Computed values

Compound & Space group & System & Method & Remark & Result & measured \\
\hline
PbZnTe2 & P4/mmm, No. 123 & - & optB88-vdW & - & DOS within ~0.2 eV of E_F 0.311 states/eV per atom; Fermi velocity averaged over the Fermi surface 4.869 10⁵ m/s; G_VRH 22.66 GPa; Hill Young's modulus E_H 58.59 GPa; elastic modulus C11 79.23 GPa; elastic modulus C12 47.44 GPa & - \\
U2PN2 & P-3m1 & - & OFR2 & - & DOS within ~0.2 eV of E_F 1.054 states/eV per atom; spin polarization P close to the Fermi level 86.39 %; maximum local spin moment 1.472 μB & ordered moment 1.7 μB (for U, 4 K, neutron diffraction) \\
Al2Ir4WMo & P4/mmm, No. 123 & - & PBEsol & - & DOS within ~0.2 eV of E_F 0.294 states/eV per atom & - \\
Ru8W & I4/mmm, No. 139 & - & r2SCAN & - & DOS within ~0.2 eV of E_F 1.067 states/eV per atom & - \\
Al5PtCo4 & P4/mmm, No. 123 & - & r2SCAN+rVV10 & - & DOS within ~0.2 eV of E_F 0.296 states/eV per atom & - \\
ScSiGe & Cmcm & - & r2SCAN & doubtful & DOS within ~0.2 eV of E_F 0.347 states/eV per atom & - \\
WMn2Ge & P4/mmm & +0.75% biaxial strain in the (001) plane & r2SCAN & - & DOS within ~0.2 eV of E_F 0.309 states/eV per atom; Fermi velocity averaged over the Fermi surface 4.154 10⁵ m/s; elastic strain energy 2.059 meV/atom; mean biaxial stress (tension positive) 3.598 GPa & - \\
FeIr2Co & Pmmn & +2% biaxial strain in the (001) plane & MS-B86bl & - & DOS within ~0.2 eV of E_F 0.916 states/eV per atom; spin polarization P close to the Fermi level 42.47 %; maximum local spin moment 2.518 μB & - \\